DFT results

r2SCAN gives Co<sub>3</sub>Al (P-3m1, trigonal) (remark: not the ground state) a magnetic moment of 1.28 μB/atom.

HSE06@PBE predicts that K<sub>2</sub>ReBr<sub>6</sub> (Fm-3m, cubic) (cell parameters taken from K<sub>2</sub>ReCl<sub>6</sub>) has a magnetic moment of 0.33 μB/atom.

LDA predicts that bcc Co has a magnetic moment of 1.74 μB/atom. When Co (Im-3m) is measured, the saturation moment per atom is 1.41 μB (bcc).

r2SCAN+rVV10 predicts that Sb<sub>2</sub>Sr<sub>2</sub>CaFe<sub>2</sub>O<sub>8</sub> (I4/mmm, tetragonal) has a magnetic moment of 0.44 μB/atom.

PBEsol gives a 2D slab of Cr<sub>4</sub>S<sub>3</sub>OBr<sub>4</sub> (+0.5% in-plane biaxial strain) a magnetic moment of 1.00 μB/atom.

AM05 gives Fe8PtNi3 (P-3m1) a magnetic moment of 1.92 μB/atom.

HSEsol gives MnTe (P6<sub>3</sub>/mmc, hexagonal) (at p = 2 GPa) a magnetic moment of 0.00 μB/atom.

HSEsol gives LuFe<sub>2</sub>O<sub>4</sub> (R-3m, rhombohedral) (FM) a magnetic moment of 1.29 μB/atom. Experiment gives LuFe2O4 (R-3m) a net moment of 0.414 μB/atom (a saturated moment, from the magnetisation).

PBEsol predicts that HFeO<sub>2</sub> (Pmn2<sub>1</sub>, orthorhombic) (+2.4% (001) biaxial strain, out-of-plane dimension fixed) has a magnetic moment of 0.25 μB/atom.

SCAN gives TiV<sub>2</sub>NbO<sub>8</sub> (Cmmm, orthorhombic) (-1.5% axial strain in the [100] direction) a magnetic moment of 0.25 μB/atom.

PW91 gives scheelite-type YCrO<sub>4</sub> (+2% (001) biaxial strain, out-of-plane dimension fixed) a magnetic moment of 0.17 μB/atom.

PBEsol gives K2NiF4-type La<sub>2</sub>CoO<sub>4</sub> a magnetic moment of 0.27 μB/atom.

PBEsol gives MgCr<sub>4</sub>O<sub>8</sub> (F-43m, cubic) (spins antiparallel between neighbouring (001) planes) a magnetic moment of 0.00 μB/atom.

PBE predicts that antiperovskite Mn<sub>3</sub>GaC (FM) has a magnetic moment of 0.81 μB/atom. When Mn3GaC (Pm-3m) is measured, the saturation moment per atom is 0.6622 μB (powder, in a saturating field, 4.2 K, high-field magnetisation).

WC predicts that rutile-type VF<sub>2</sub> (ε<sub>biax</sub> = +1% in the (001) plane) has a magnetic moment of 1.00 μB/atom.

RPBE gives Ti<sub>3</sub>VO<sub>8</sub> (P-4m2, tetragonal) (at p = 2.5 GPa) a magnetic moment of 0.08 μB/atom.

LDA predicts that Ni2In-type MnNiGe has a magnetic moment of 0.89 μB/atom.

PBE predicts that CoPtCu2 (P2/m) (on the lattice of CoPtNi2) has a magnetic moment of 0.43 μB/atom.

LDA predicts that HfNb2TiO8 (Cmm2) (+4.5% biaxial strain in the (010) plane, other dimensions held) has a magnetic moment of 0.15 μB/atom.

PBEsol gives MnCo3PbGa3 (R3) (-2% biaxial strain in the (0001) plane) a magnetic moment of 0.64 μB/atom.

r2SCAN predicts that Li<sub>4</sub>Mn<sub>2</sub>O<sub>5</sub> (Fddd, orthorhombic) has a magnetic moment of 0.00 μB/atom.

PBE predicts that FeCoNi2 (Fm-3m) has a magnetic moment of 1.47 μB/atom.

PBE+U predicts that F7K2Ni2Rb (I4/mmm) has a magnetic moment of 0.00 μB/atom.

LDA gives CeAuSb<sub>2</sub> (P4/nmm, tetragonal) a magnetic moment of 0.11 μB/atom. When it is measured, the saturation moment per atom is 0.41 μB (single crystal, in a saturating field, along c, saturation magnetization near 7 T along the easy c axis).